First-principles data

Crystal & Symmetry & Case & experiment & Functional & Remark & Result \\
\hline
monoclinic TiNbAl$_6$ & No. 12 & - & - & DFT-r2SCAN & doubtful: it includes the strain energy of another functional's geometry & heat of formation -0.46 eV/atom \\
monoclinic CuCo$_2$BiO$_4$ & No. 12 & - & - & DFT-PBEsol & - & heat of formation -0.89 eV/atom \\
trigonal ordered Cd$_{0.5}$Zn$_{0.5}$S & No. 156 & with the lattice vectors of CdZnSe$_2$ & - & HSE06@PBE & - & calculated lowest direct band-gap energy E$_{dir}$ 2.018 eV \\
monoclinic ordered AlTe$_{0.5}$Se$_{0.25}$S$_{0.25}$ & No. 8 & - & - & PET-OMAD-S+D3(BJ) (machine-learned potential) & - & bulk elastic modulus 34 GPa \\
orthorhombic Fe$_3$Pt$_2$Ni$_7$ & No. 47 & - & - & rSCAN & - & net magnetization 1.31 μB per atom \\
CaMgPt3O8 & R3m & - & - & SevenNet-0 (machine-learned potential) & - & bulk elastic modulus 117 GPa \\
orthorhombic HfNbTi$_2$Si$_4$ & No. 25 & at p = 6 GPa & - & DFT-PBE & - & lattice constant a 3.624 Å; lattice parameter b 7.549 Å; lattice parameter c 4.408 Å; density ρ 6.601 g/cc; average nearest-neighbour interatomic distance 2.605 Å; d$_{min}$(Ti–first shell) 2.595 Å \\
monoclinic YSc$_2$InN$_4$ & No. 8 & uniaxial strain ∥ [100]: +1.5% & - & DFT-PBEsol & doubtful & conduction-band effective mass 0.40 m₀ \\
TaNbN2 & P-6m2 & - & - & DFT-PBE & - & bulk elastic modulus 332 GPa \\
zirconium(IV) sulfide & - & two-dimensional (2D) nanosheet, biaxial strain ε$_∥$ = -1% & - & DFT-PBE & - & EA 5.32 eV \\
δ-hafnium mononitride & - & (001) biaxial strain, ε = -1.6% & - & revPBE & - & D(E) averaged from about 0.2 eV below to about 0.2 eV above E$_F$ 0.309 states/eV per atom; mean magnitude of the group velocity on the Fermi surface 10.63 10⁵ m/s; strain energy 12.20 meV per atom; mean biaxial stress (tension positive) -10.80 GPa \\
In4Al2AsSb5 & P3m1 & - & - & SevenNet-0 (machine-learned potential) & - & bulk elastic modulus 42 GPa \\
Ge7Si3 & R3m & - & - & DFT-r2SCAN & - & conduction-band effective mass 0.23 m₀ \\
YPb2NbO6 & P4/mmm & on the lattice of ScPb2NbO6 & - & mBJ & - & calculated VBM–CBM gap 1.57 eV \\
cubic ordered CaTe$_{0.75}$Se$_{0.25}$ & No. 221 & - & - & SevenNet-0 (machine-learned potential) & - & longitudinal wave velocity of the polycrystalline aggregate 4.194 km s⁻¹; v$_t$ (polycrystal) 2.308 km s⁻¹; θ$_D$ from elastic constants 242.7 K \\
rhombohedral ordered Sn$_{0.1}$Si$_{0.9}$ & No. 160 & - & - & PET-MAD-S 1.6 (machine-learned potential) & - & bulk elastic modulus 80 GPa \\
rock-salt NaBr & Fm-3m & - & electronic permittivity = 2.59, refractive index = 1.641 (at 589 nm, 298 K) & DFT-PBE & - & mean electronic dielectric constant ε$_∞$ 2.826; n$_∞$ (orientational average) 1.681; birefringence Δn (n$_e$ − n$_o$) 0.000 \\
ZnSiN2 & R3m & - & - & DFT (LDA) & - & cell volume per atom 10.2 Å³/atom \\
Ni2In-type dicobalt germanide & - & - & - & PET-MAD-S 1.6 (machine-learned potential) & - & cell volume per atom 11.1 Å³/atom \\
hexagonal cesium manganese iodide & No. 194 & (0001) biaxial strain, ε = -3.6% & unstrained CsMnI3 (P63/mmc): ordered moment = 3.7 μB (powder, for Mn, neutron diffraction) & DFT-PBE & - & largest atomic spin magnetic moment 4.213 Bohr magnetons; strain energy 9.829 meV per atom; mean biaxial stress (tension positive) -1.100 GPa \\
Mo2S3Te & Pmn21 & - & - & DFT (LDA) & doubtful: it includes the strain energy of another functional's geometry & heat of formation -0.87 eV/atom \\
tetragonal ordered Hg$_{0.25}$Zn$_{0.75}$S & No. 115 & (001) biaxial strain, ε = -1.2% & - & DFT-PBEsol & - & cell volume per atom 20.4 Å³/atom \\
monoclinic Ga$_2$Al$_2$As$_3$Bi & No. 6 & uniaxial strain ∥ [100]: +0.5% & - & PET-MAD-S 1.6+D3(BJ) (machine-learned potential) & - & cell volume per atom 24.7 Å³/atom \\
tetragonal Zr$_2$TiMoN$_4$ & No. 119 & (001) biaxial strain, ε = +1% & - & DFT-r2SCAN & - & lattice constant a 4.505 Å; lattice parameter c 8.780 Å; density ρ 7.124 g/cc; average nearest-neighbour interatomic distance 2.172 Å; d$_{min}$(Mo–first shell) 2.205 Å; maximum distance from Mo to its first-shell neighbors 2.254 Å \\